Calculated properties

| Crystal | Space group | Case | Functional | Remark | Result | lab value |
|---|---|---|---|---|---|---|
| Cs2PtH6 | Fm-3m, #225 | - | DFT-r2SCAN | - | ν (Hill average) 0.323; speed of sound (longitudinal, polycrystalline) 2.247 km s⁻¹; polycrystalline shear wave velocity 1.149 km s⁻¹; Debye characteristic temperature from elastic data 140.8 K | - |
| B3 ZnO | - | - | PBEsol+U | - | ν (Hill average) 0.367; speed of sound (longitudinal, polycrystalline) 5.968 km s⁻¹; polycrystalline shear wave velocity 2.738 km s⁻¹; Debye characteristic temperature from elastic data 401.8 K | ZnO (P63mc): Debye temperature 416 K; ZnO (wurtzite, P63mc): transverse speed of sound 2.833 km/s (single crystal, 293 K, Hill average from single-crystal constants, ultrasonic pulse); ZnO (zincite, P63mc): Poisson's ratio 0.357 (polycrystal, 298 K, 99% dense, ultrasonic interferometry), longitudinal speed of sound 6.4 km/s |
| fcc Ni | - | - | DFT-PBE | doubtful | ν (Hill average) 0.294; speed of sound (longitudinal, polycrystalline) 5.990 km s⁻¹ | Poisson's ratio 0.31 (fcc), longitudinal speed of sound 5.79 km/s |
| cubic perovskite PbSnO3 | Pm-3m | - | DFT-r2SCAN | - | ν (Hill average) 0.274; speed of sound (longitudinal, polycrystalline) 5.732 km s⁻¹; polycrystalline shear wave velocity 3.200 km s⁻¹; Debye characteristic temperature from elastic data 446.1 K | - |
| 3C-Ag | - | - | DFT (LDA) | - | ν (Hill average) 0.369; speed of sound (longitudinal, polycrystalline) 4.126 km s⁻¹; polycrystalline shear wave velocity 1.882 km s⁻¹; Debye characteristic temperature from elastic data 249.9 K | Poisson's ratio 0.38 (fcc), longitudinal speed of sound 3700 m/s (298 K, approximate typical value), transverse speed of sound 1660 m/s, or 1.66 km/s, Debye temperature 227 K (from the heat capacity) |
| cubic LaAlO3 | Pm-3m, #221 | - | DFT (LDA) | - | ν (Hill average) 0.217; speed of sound (longitudinal, polycrystalline) 7.890 km s⁻¹; polycrystalline shear wave velocity 4.742 km s⁻¹; Debye characteristic temperature from elastic data 713.0 K | - |
| ZrSiO4 | F-43m, #216 | - | DFT-PBE | - | ν (Hill average) 0.409; speed of sound (longitudinal, polycrystalline) 7.758 km s⁻¹; polycrystalline shear wave velocity 3.043 km s⁻¹; Debye characteristic temperature from elastic data 356.8 K | ZrSiO4 (zircon, I41/amd): Poisson's ratio 0.25 (298 K), transverse speed of sound 4.828 km/s (single crystal, 298 K, Hill average from single-crystal elastic constants, ultrasonic pulse), Debye temperature 725 K (from elastic constants); ZrSiO4 (zircon, metamict): longitudinal speed of sound 8.308 km/s (single crystal, 298 K, metamict (radiation-damaged), Hill average from single-crystal elastic constants, ultrasonic pulse) |
| beta-NiH | - | - | DFT-PBEsol | - | ν (Hill average) 0.345; speed of sound (longitudinal, polycrystalline) 6.418 km s⁻¹; polycrystalline shear wave velocity 3.125 km s⁻¹; Debye characteristic temperature from elastic data 569.8 K | Debye temperature 366 K |
| AlP | F-43m, #216 | lattice fixed to that of AlAs | DFT (LDA) | - | ν (Hill average) 0.177; speed of sound (longitudinal, polycrystalline) 7.306 km s⁻¹; polycrystalline shear wave velocity 4.578 km s⁻¹; Debye characteristic temperature from elastic data 532.6 K | unstrained AlP (F-43m): Debye temperature 687 K (300 K) |
| zincblende GaP | F-43m, #216 | - | DFT-r2SCAN | - | ν (Hill average) 0.243; calculated Vickers hardness (empirical relation) 8.458 GPa; speed of sound (longitudinal, polycrystalline) 6.371 km s⁻¹; polycrystalline shear wave velocity 3.711 km s⁻¹; Debye characteristic temperature from elastic data 447.4 K | Poisson's ratio 0.307 (zincblende), Knoop hardness 9.5 GPa, longitudinal speed of sound 6.32 km/s (298 K), transverse speed of sound 3.75 km/s, Debye temperature 444 K (from elastic constants) |
| MgO | Fm-3m, #225 | - | DFT-PBE | - | ν (Hill average) 0.175; speed of sound (longitudinal, polycrystalline) 9.647 km s⁻¹; polycrystalline shear wave velocity 6.053 km s⁻¹; Debye characteristic temperature from elastic data 927.5 K | Poisson's ratio 0.182 (periclase, 298 K, isotropic average from single crystal, ultrasonic interferometry), longitudinal speed of sound 9.68 km/s (periclase), transverse speed of sound 6.05 km/s (periclase, 298 K, isotropic aggregate (VRH)), Debye temperature 946 K (limit as T approaches 0 K) |
| L12 TiAl3 | Pm-3m, #221 | - | DFT-PBE | - | ν (Hill average) 0.231; speed of sound (longitudinal, polycrystalline) 7.654 km s⁻¹; polycrystalline shear wave velocity 4.525 km s⁻¹; Debye characteristic temperature from elastic data 595.4 K | TiAl3 (I4/mmm): Poisson's ratio 0.18; TiAl3 (I4/mmm): Debye temperature 681 K (single crystal, 295 K, from elastic constants, ultrasonic velocities) |
| Pb4C3Ge | P-43m | - | PBE+D3(BJ) | - | ν (Hill average) 0.255; speed of sound (longitudinal, polycrystalline) 3.515 km s⁻¹; polycrystalline shear wave velocity 2.016 km s⁻¹; Debye characteristic temperature from elastic data 236.5 K | - |
| SrTiO3 | Pm-3m, #221 | lattice fixed to that of SrZrO3 | DFT (LDA) | - | ν (Hill average) 0.149; speed of sound (longitudinal, polycrystalline) 6.420 km s⁻¹; polycrystalline shear wave velocity 4.122 km s⁻¹; Debye characteristic temperature from elastic data 561.7 K | SrTiO3 (perovskite, Pm-3m): longitudinal speed of sound 8.03 km/s (isotropic aggregate value); unstrained SrTiO3 (I4/mcm): Debye temperature 513 K (single crystal, calorimetric, low-temperature specific heat); unstrained SrTiO3 (perovskite structure, Pm-3m): transverse speed of sound 4.78 km/s (polycrystal); unstrained SrTiO3 (perovskite, cubic, Pm-3m): Poisson's ratio 0.226 (298 K, Hill average of single-crystal constants, ultrasonic pulse) |
| half-Heusler LiZnAs | F-43m | - | DFT-PBEsol | - | ν (Hill average) 0.219; speed of sound (longitudinal, polycrystalline) 5.040 km s⁻¹; polycrystalline shear wave velocity 3.025 km s⁻¹; Debye characteristic temperature from elastic data 387.6 K | - |
| zincblende CdTe | F-43m, #216 | - | PBE+D3(BJ) | - | ν (Hill average) 0.359; speed of sound (longitudinal, polycrystalline) 3.143 km s⁻¹; polycrystalline shear wave velocity 1.472 km s⁻¹; Debye characteristic temperature from elastic data 151.4 K | Poisson's ratio 0.41 (zincblende), longitudinal speed of sound 3.4 km/s (zincblende, 300 K), transverse speed of sound 1.7 km/s (zincblende, 300 K), Debye temperature 160.8 K (from elastic constants, limit T to 0 K) |
| rocksalt GeTe | - | - | DFT-PBE | - | ν (Hill average) 0.169; speed of sound (longitudinal, polycrystalline) 4.131 km s⁻¹; polycrystalline shear wave velocity 2.608 km s⁻¹; Debye characteristic temperature from elastic data 284.9 K | GeTe (R3m): Poisson's ratio 0.27 (resonant ultrasound spectroscopy at room temperature), longitudinal speed of sound 3437 m/s, or 3.437 km/s, transverse speed of sound 1.8 km/s (polycrystal, resonant ultrasound spectroscopy); GeTe (trigonal, distorted NaCl, R3m): Debye temperature 205 K (calorimetric, 3-D Debye fit to heat capacity, 50 K to room temperature) |
| L12 Ag3Au | - | - | DFT-PBEsol | - | ν (Hill average) 0.377; speed of sound (longitudinal, polycrystalline) 3.728 km s⁻¹; polycrystalline shear wave velocity 1.659 km s⁻¹; Debye characteristic temperature from elastic data 218.2 K | - |
| ZrO2 | Fm-3m, #225 | - | DFT (LDA) | - | ν (Hill average) 0.307; speed of sound (longitudinal, polycrystalline) 8.129 km s⁻¹; polycrystalline shear wave velocity 4.293 km s⁻¹; Debye characteristic temperature from elastic data 653.3 K | Poisson's ratio 0.31 (cubic, 298 K); ZrO2 (phase not stated): longitudinal speed of sound 7020 m/s (ceramic, sample density 5.70 g/cm3), transverse speed of sound 3660 m/s, or 3.66 km/s (ceramic, sample density 5.70 g/cm3) |
| zincblende GaAs | F-43m, #216 | - | DFT-r2SCAN | - | ν (Hill average) 0.238; calculated Vickers hardness (empirical relation) 6.947 GPa; speed of sound (longitudinal, polycrystalline) 5.035 km s⁻¹; polycrystalline shear wave velocity 2.953 km s⁻¹; Debye characteristic temperature from elastic data 343.9 K | Poisson's ratio 0.24, Knoop hardness 750 kgf/mm², or 7.35 GPa (cubic, 298 K), longitudinal speed of sound 5150 m/s, or 5.15 km/s, transverse speed of sound 3.35 km/s (single crystal, 300 K, piezoelectrically active shear mode), Debye temperature 345 K |
| cubic BaTiO3 | Pm-3m | - | DFT-PBEsol | - | ν (Hill average) 0.233; speed of sound (longitudinal, polycrystalline) 7.353 km s⁻¹; polycrystalline shear wave velocity 4.341 km s⁻¹; Debye characteristic temperature from elastic data 616.4 K | BaTiO3 (P4mm): Poisson's ratio 0.31 (polycrystal), longitudinal speed of sound 5.5 km/s (sample density 5.6 g/cm3), transverse speed of sound 3.03 km/s (293 K, sample density 5.5 g/cm3) |
| cubic BaZrO3 | Pm-3m | - | DFT-PBE | - | ν (Hill average) 0.243; speed of sound (longitudinal, polycrystalline) 6.726 km s⁻¹; polycrystalline shear wave velocity 3.917 km s⁻¹; Debye characteristic temperature from elastic data 522.3 K | Poisson's ratio 0.237 (polycrystal, 96% dense, 298 K), Debye temperature 544 K (from elastic constants, ultrasonic pulse echo) |
| Pt7Li | Fm-3m, #225 | - | DFT-PBEsol | - | ν (Hill average) 0.333; speed of sound (longitudinal, polycrystalline) 4.415 km s⁻¹; polycrystalline shear wave velocity 2.211 km s⁻¹; Debye characteristic temperature from elastic data 302.3 K | - |
| spinel MgRh2O4 | - | - | DFT-PBEsol | - | ν (Hill average) 0.375; speed of sound (longitudinal, polycrystalline) 6.315 km s⁻¹; polycrystalline shear wave velocity 2.825 km s⁻¹; Debye characteristic temperature from elastic data 425.8 K | - |
| cubic PbHfO3 | - | - | DFT-PBEsol | - | ν (Hill average) 0.278; speed of sound (longitudinal, polycrystalline) 5.531 km s⁻¹; polycrystalline shear wave velocity 3.067 km s⁻¹; Debye characteristic temperature from elastic data 422.3 K | - |
| Nb4CN3 | Pm-3m, #221 | lattice fixed to that of Hf4CN3 | DFT-PBE | - | ν (Hill average) 0.267; speed of sound (longitudinal, polycrystalline) 6.960 km s⁻¹; polycrystalline shear wave velocity 3.927 km s⁻¹; Debye characteristic temperature from elastic data 570.1 K | - |
| cubic BaF2 | - | - | DFT-PBEsol | - | ν (Hill average) 0.318; speed of sound (longitudinal, polycrystalline) 4.387 km s⁻¹; polycrystalline shear wave velocity 2.267 km s⁻¹; Debye characteristic temperature from elastic data 282.2 K | Poisson's ratio 0.31 (cubic, 293 K, polycrystal average from single-crystal data), longitudinal speed of sound 4.342 km/s (fluorite, 298 K, Hill average, pulse superposition), transverse speed of sound 2.28 km/s (fluorite, polycrystal), Debye temperature 283 K (cubic) |
| B4PN3 | P-43m, #215 | - | PBE+D3(BJ) | - | ν (Hill average) 0.134; calculated Vickers hardness (empirical relation) 41.10 GPa; speed of sound (longitudinal, polycrystalline) 13.94 km s⁻¹; polycrystalline shear wave velocity 9.063 km s⁻¹; Debye characteristic temperature from elastic data 1527 K | - |
| BaTaSbO6 | F-43m, #216 | - | DFT-PBEsol | - | ν (Hill average) 0.245; speed of sound (longitudinal, polycrystalline) 7.048 km s⁻¹; polycrystalline shear wave velocity 4.093 km s⁻¹; Debye characteristic temperature from elastic data 562.0 K | - |
| B1 BaSe | - | - | DFT-PBE | - | ν (Hill average) 0.254; speed of sound (longitudinal, polycrystalline) 3.638 km s⁻¹; polycrystalline shear wave velocity 2.090 km s⁻¹; Debye characteristic temperature from elastic data 207.7 K | - |
| diamond (C) | - | - | WC | - | ν (Hill average) 0.079; calculated Vickers hardness (empirical relation) 76.77 GPa; speed of sound (longitudinal, polycrystalline) 17.92 km s⁻¹; polycrystalline shear wave velocity 12.11 km s⁻¹; Debye characteristic temperature from elastic data 2196 K | Poisson's ratio 0.069 (diamond, polycrystal, CVD), Knoop hardness 7000 kgf/mm², or 68.65 GPa (diamond, natural), longitudinal speed of sound 17.5 km/s (diamond), transverse speed of sound 12.31 km/s (cubic, 298 K, quasi-isotropic), Debye temperature 1860 K (diamond, approximate value) |
| FeSi-type RuSi | - | - | PW91 | - | ν (Hill average) 0.284; speed of sound (longitudinal, polycrystalline) 6.556 km s⁻¹; polycrystalline shear wave velocity 3.600 km s⁻¹; Debye characteristic temperature from elastic data 502.3 K | - |